At the PBEsol0 level, α-SnSe [Pnma] shows a computed band gap of 1.60 eV. As measured, it has a band gap of 0.86 eV (orthorhombic Pnma layered, 300 K, earlier reports).
At the rev-vdW-DF2 level, 1T-HfSe2 [P-3m1] (-2.4% [11-20] uniaxial strain, lateral dimensions fixed) shows an energy relative to the unstrained cell of 6.395 meV/atom and a uniaxial stress, positive in tension of -3.088 GPa.
According to PET-OMAD-S (machine-learned potential), NaAuSe2 [C2/m] has a lowest optical phonon at the zone centre (negative if imaginary) of 72.27 cm⁻¹.
At the HSE level, YRu2GeAs [I4mm] shows a density of states within about 0.2 eV of the Fermi level of 0.280 states/eV per atom, a shear modulus (Hill average) of 86.53 GPa, a Young's modulus (Hill average) of 219.3 GPa, an elastic constant C11 of 285.2 GPa, an elastic constant C12 of 107.8 GPa and an elastic constant C13 of 94.53 GPa.
According to GGA-PBEsol, Si2GeSn [Fmm2] (+1.5% [001] uniaxial strain, lateral dimensions fixed) has an energy relative to the unstrained cell of 1.850 meV/atom and a uniaxial stress, positive in tension of 1.669 GPa.
At the r2SCAN+D4 level, Ga2Al4P3Bi3 [P-4m2] shows a computed smallest direct gap of 0.210 eV.
At the Stillinger-Weber (force field) level, Cd6ZnSe7 [R3m] shows a bulk modulus of 55 GPa.
At the GGA-PBEsol level, Cd3Zn3S2Te4 [Cm] shows a volume of 27.7 Å³/atom.
At the PET-OMAD-S+D3(BJ) (machine-learned potential) level, KIrS2 [R3m] shows an elastic constant C44 of 38.68 GPa, a Poisson's ratio (Hill average) of 0.283, a longitudinal speed of sound in a polycrystal of 4.626 km/s, a transverse speed of sound in a polycrystal of 2.545 km/s and an elastic Debye temperature of 316.9 K.
According to r2SCAN+D4, CsSrBiBr6 [P312] (ε_biax = -1.6% in the (11-20) plane) has a mean electronic relative permittivity of 2.926 and a long-wavelength refractive index (mean over directions) of 1.710.
According to r2SCAN+D4, TeS2 [C2] (+3.6% biaxial strain parallel to (100), zero out-of-plane strain) has an energy relative to the unstrained cell of 13.91 meV/atom and a mean in-plane stress, positive in tension of 2.175 GPa.
At the r²SCAN level, Co3V2O8 [P-1] (remark: without LO-TO splitting) shows a highest zone-center phonon of 868 cm-1.